Calculations on PtIn₂ in Fm-3m with optB88-vdW yield a volume per atom of 22.6 Å³/atom. As measured, it has a volume of 21.37 Å³/atom (diffraction).

With PBEsol, we obtain for InGa₂As₃ in I-4m2 (-1.6% isotropic strain within the (001) plane) an E(ε) − E(0) of 4.074 meV per atom and an average in-plane stress (tensile positive) of -1.639 GPa.

Calculations on ZnCdSeTe in P3m1 with PET-MAD-S 1.6 (machine-learned potential) yield a bulk modulus of 47 GPa.

Calculations on SnGeSi₆ in Amm2 (uniaxial [010] strain of -1.6%) with r2SCAN yield an E(ε) − E(0) of 2.748 meV per atom and a longitudinal stress in uniaxial tension (+) or compression (−) of -2.486 GPa.

Calculations on cubic perovskite RbMnF₃ (uniaxial [110] strain of +2%) with r2SCAN yield a largest local spin magnetic moment μ_spin of 4.550 Bohr magnetons.

Calculations on CoNiO₂ in C2/m with SevenNet-l3i5 (machine-learned potential) (remark: doubtful) yield a volume per atom of 9.8 Å³/atom.

With SevenNet-l3i5 (machine-learned potential), we obtain for InBSF₄ in F-43m a volume per atom of 13.8 Å³/atom.

With MACE-MPA-0 (machine-learned potential), we obtain for B₆NP₃Sb₂ in P3m1 a volume per atom of 12.8 Å³/atom.

With PBEsol+D3, we obtain for MgZnCl₄ in C2/m (-1.6% isotropic strain within the (100) plane) an E(ε) − E(0) of 3.318 meV per atom and an average in-plane stress (tensile positive) of -1.697 GPa.

Calculations on rutile HfO₂ in P4₂/mnm (uniaxial [110] strain of +1%) with PBEsol yield an E(ε) − E(0) of 1.542 meV per atom and a longitudinal stress in uniaxial tension (+) or compression (−) of 3.882 GPa.

With PBEsol, we obtain for InAl₃NAs₃ in Cm a lattice parameter along the a axis of 7.779 Å, a b of 7.719 Å, a lattice parameter c of 6.560 Å, a ρ_calc of 4.489 g/cc, a mean nearest-neighbour (NN) spacing of 2.164 Å and a conventional unit cell angle β of 125.3 degrees.

With rev-vdW-DF2, we obtain for PbSnSe₂ in P4mm (remark: doubtful: the cell is unstable against strain in DFT) a C11 of 21.46 GPa, a C12 of 76.87 GPa, a C13 of 16.54 GPa, a C33 of 32.67 GPa and a C44 of 2.53 GPa.

Calculations on CuBiTe₂ in R3m with r2SCAN (remark: doubtful: it includes the strain energy of another functional's geometry) yield an enthalpy of formation of 0.01 eV/atom. Experimentally, CuBiTe2 (phase not stated) has a formation enthalpy of -61.3 kJ/mol, or -0.159 eV/atom (298 K, EMF).

With revPBE, we obtain for Ta₃CN₂ in Amm2 (+1% isotropic strain within the (010) plane) (remark: doubtful: the average over energy may be far from the value at the Fermi level itself, and can even change the other way) a mean density of states in a window of roughly ±0.2 eV centred on EF of 0.220 states/eV per atom.

Calculations on LaMn4Al8 in I4/mmm (-0.75% biaxial strain in the (001) plane) with PBEsol yield a lattice strain Δd/d0 of the (001) planes of 0.296 %.

With PBE, we obtain for ZrSe₂ in P4₂/nmc a calculated bandgap energy of 0.40 eV. In the lab, ZrSe2 (phase not stated) shows a band gap of 1.2 eV (single crystal, 298 K, indirect, E perpendicular to c, optical transmission).

With r2SCAN, we obtain for CdHgS2 in P-6m2 a calculated bandgap energy of 0.34 eV.

With GFN1-xTB (tight binding), we obtain for In3Ga3Al2As8 in P3m1 (+2.4% biaxial strain in the (0001) plane) an E(ε) − E(0) of 9.221 meV per atom and an average in-plane stress (tensile positive) of 2.458 GPa.

Calculations on a sheet of MoS2 with PBE yield an EA of 4.27 eV.

Calculations on Ga₃As₂Sb in P3m1 with PBEsol yield a volume per atom of 24.6 Å³/atom.

With PBE, we obtain for KLuAg₈Sb₄ in C2/m (under 1.5 GPa pressure) a calculated bandgap energy of 0.00 eV.

With LDA, we obtain for WIrO₆ in P4/mmm (+1% isotropic strain within the (100) plane) a mean density of states in a window of roughly ±0.2 eV centred on EF of 0.412 states/eV per atom.

With PBEsol, we obtain for TiNbSi₄ in Pmma (-4.5% isotropic strain within the (001) plane) a volume per atom of 13.5 Å³/atom.

With LDA, we obtain for GeSiO4 in C2 (+1.6% biaxial strain in the (001) plane) a volume per atom of 15.4 Å³/atom.

Calculations on TiMoSe₄ in P-6m2 with PBE+D3(BJ) (remark: doubtful) yield a mean density of states in a window of roughly ±0.2 eV centred on EF of 0.229 states/eV per atom.

With PBEsol, we obtain for WMoTe₄ in P2₁/m (remark: doubtful: it includes the strain energy of another functional's geometry) an enthalpy of formation of -0.12 eV/atom.

Calculations on anti-Ruddlesden-Popper Ba4Sb2O in I4/mmm (+3% uniaxial strain along [110]) with PBE yield an E(ε) − E(0) of 5.406 meV per atom and a longitudinal stress in uniaxial tension (+) or compression (−) of 1.579 GPa.

With PBE, we obtain for Y₂CrB₂ in P4₂/mnm a lattice parameter along the a axis of 5.832 Å and a lattice parameter c of 9.988 Å.

With revPBE, we obtain for Fe₆CoPt in P4/mmm a magnetization M of 2.28 μB/atom.

With MACE-MPA-0 (machine-learned potential), we obtain for Al₄NPAs₂ in R3m (remark: without LO-TO splitting) a highest Γ-point phonon frequency of 645 cm^-1.

With r2SCAN, we obtain for monoclinic Bi₂O₃ (+1.5% isotropic strain within the (010) plane) a distance from oxygen to the furthest atom in its first coordination sphere of 2.640 Å and a lattice strain Δd/d0 of the (010) planes of -1.536 %.

With PBEsol, we obtain for SrYbMg₄Bi₄ in C2/m a volume per atom of 30.1 Å³/atom.